PET-OMAD-S+D3(BJ) (machine-learned potential) run on ICl3 (P-1, #2) finished: lowest optical phonon frequency at Γ (imaginary shown as negative) = 52.91 cm^-1
r2SCAN run on TiSn5In2O2 (I4/mmm, #139) finished: density of states N(E) averaged over approximately EF ± 0.4 eV = 0.477 states/eV per atom, Γ-point frequency of the computational cell's topmost phonon branch = 596.7 cm^-1
r2SCAN run on In4Ga3N7 (R3m, #160) finished: lowest optical phonon frequency at Γ (imaginary shown as negative) = 42.96 cm^-1, mean phonon thermal conductivity κph at a temperature of 300 K = 49.18 W/m-K, in-plane (⊥ c) lattice thermal conductivity at 300 K = 56.42 W/m-K, κL,c(300 K) = 34.70 W/m-K, orientation-averaged phonon thermal conductivity at 300 K for isotopically pure material = 50.79 W/m-K
HISS run on Sc4CB (P2/m, #10), using the Sc4CN cell parameters finished: calculated band gap Eg = 0.00 eV
PBEsol run on Sc2Ni2Si (Immm, #71), -2.25% (001) biaxial strain, out-of-plane dimension fixed finished: lowest optical phonon frequency at Γ (imaginary shown as negative) = 167.4 cm^-1
rigid-ion Morse (force field) run on BaCaTiSnO6 (F-43m, #216) finished: G_Hill = 88.01 GPa, VRH Young's modulus = 223.6 GPa, Γ-point frequency of the computational cell's topmost phonon branch = 863.4 cm^-1, polycrystalline Poisson's ratio ν (Hill average) = 0.270, longitudinal wave velocity of the polycrystalline aggregate = 6.999 km s⁻¹, transverse wave speed cT in a polycrystalline solid = 3.928 km s⁻¹
SevenNet-0 (machine-learned potential) run on ZrPt2Zn (P4/mmm) finished: lowest optical phonon frequency at Γ (imaginary shown as negative) = 22.64 cm^-1
LDA run on CaNiBN (P4/nmm, #129) finished: formation energy = -1.06 eV atom⁻¹
r²SCAN+SOC run on Ir3Cu (Pmmm, #47) finished: density of states N(E) averaged over approximately EF ± 0.2 eV = 0.880 states/eV per atom, ⟨vF⟩ = 3.688 10⁵ m/s
MACE-MPA-0 (machine-learned potential) run on PbZn4SSe4 (R3m) (remark: without LO-TO splitting) finished: maximum zone-center phonon frequency (no LO-TO splitting) = 281 cm^-1
r2SCAN run on NaGaTe2 (P-4m2, #115) finished: calculated minimum direct energy gap = 0.787 eV
r²SCANh+SOC run on CsRbCaCl4 (I4mm, #107), (001) plane strained biaxially by +1.2% finished: calculated band gap Eg = 6.30 eV
LDA run on TlK4CuO2S (P4/mmm, #123) finished: G_Hill = 12.62 GPa, VRH Young's modulus = 33.72 GPa, C11 = 59.44 GPa, C12 = 7.75 GPa, C13 = 25.23 GPa
PBEsol run on monoclinic Ga2S3 (Cc, #9) finished: average volume per atom = 21.3 Å^3/atom; vs measured: volume = 21.34 Å³/atom (294 K, diffraction)
PBEsol run on ordered Hf0.5Zr0.5O2 (I-4m2, #119), (001) plane strained biaxially by +1.5% finished: average volume per atom = 14.1 Å^3/atom
SevenNet-0 (machine-learned potential) run on L21 NbRu2Al, ε_[001] = -0.8%, uniaxial (remark: without LO-TO splitting) finished: maximum zone-center phonon frequency (no LO-TO splitting) = 264 cm^-1